Computed values

Q: What does r²SCAN give for TiTaC2 [P4/mmm]?
A: The density of states within about 0.2 eV of the Fermi level is 0.282 states/eV per atom and the mean Fermi velocity is 7.268 10⁵ m/s.

Q: What does PBE+D3(BJ) give for 1T-platinum(IV) selenide (+2.4% uniaxial strain along [1-100]) (remark: without LO-TO splitting)?
A: The highest zone-center phonon frequency is 214 cm-1.

Q: What does PBE+D3(BJ) give for BiS2 (bismuth disulfide) [P63/mmc]?
A: The volume is 23.7 Å³/atom.

Task: estimate the PBE0@PBE result for LaYAl2O6 [P4/mmm].
Answer: theoretical band gap 5.61 eV

Q: What does PET-OMAD-S (machine-learned potential) give for CdTiAs2 [R3m]?
A: The bulk modulus is 34 GPa.

Q: What does GFN1-xTB (tight binding) give for SnSi3Ge4 [Pmm2] (+2% biaxial strain in the (001) plane)?
A: The energy relative to the unstrained cell is 5.941 meV/atom and the mean in-plane stress, positive in tension is 1.929 GPa.

Q: What does GGA-PBEsol give for LaGaO3 (lanthanum gallium oxide) [Imma]?
A: The volume is 11.7 Å³/atom.
When LaGaO3 (Pnma) is measured, the volume is 11.74 Å³/atom (diffraction).

Task: estimate the r²SCAN result for GeO2 (germanium oxide) [C2221].
Answer: density 3.563 g/cm³, mean distance to the nearest neighbour 1.734 Å, lattice constant a 5.031 Å, lattice constant b 9.031 Å, lattice constant c 8.586 Å and mean distance from the Ge site to its 4 nearest neighbours 1.741 Å
As measured, GeO2 (amorphous) has a density of 3.64 g/cm³.

Q: What does GGA-PBEsol give for 4H-zinc(II) sulfide (started as P63mc (form 2))?
A: The theoretical smallest direct gap is 2.122 eV.
As measured, it has a band gap of 3.85 eV (4H).

Q: What does GGA-PBEsol give for RuIrCuNi [P4mm] (on the lattice of RuIrCuAl)?
A: The resistivity times mean free path, ρλ (in the basal plane) is 6.109 10⁻¹⁶ Ω m² and the resistivity times mean free path, ρλ (along c) is 14.12 10⁻¹⁶ Ω m².

Q: What does GGA-PBE give for ZrH2 (zirconium(II) hydride) [I41/amd]?
A: The density is 4.222 g/cm³, the mean distance to the nearest neighbour is 1.975 Å, the lattice constant a is 3.719 Å, the lattice constant c is 10.61 Å and the mean distance from the H site to its 3 nearest neighbours is 1.979 Å.
When ZrH2 (phase not stated) is measured, the density is 5.6 g/cm³ (tetragonal).

Task: estimate the RPBE result for HfZrSi4 [F222].
Answer: volume 16.7 Å³/atom

Task: estimate the GGA-PBEsol result for InGaO3 [R3c] (-0.8% biaxial strain in the (11-20) plane).
Answer: energy relative to the unstrained cell 1.414 meV/atom and mean in-plane stress, positive in tension -2.295 GPa

Q: What does PBE+D3(BJ) give for KNaF2 [R-3m] (remark: without LO-TO splitting)?
A: The highest zone-center phonon frequency is 289 cm-1.

Task: estimate the LDA result for Ge2Si [I-4m2] (+1% biaxial strain in the (110) plane) (remark: doubtful: the gap is so narrow that the bands may be inverted).
Answer: hole mass (harmonic mean over directions) 0.095 m_e

Q: What does GGA-PBEsol give for Ag4CuNiSn2 [Pm]?
A: The density of states within about 0.2 eV of the Fermi level is 0.362 states/eV per atom.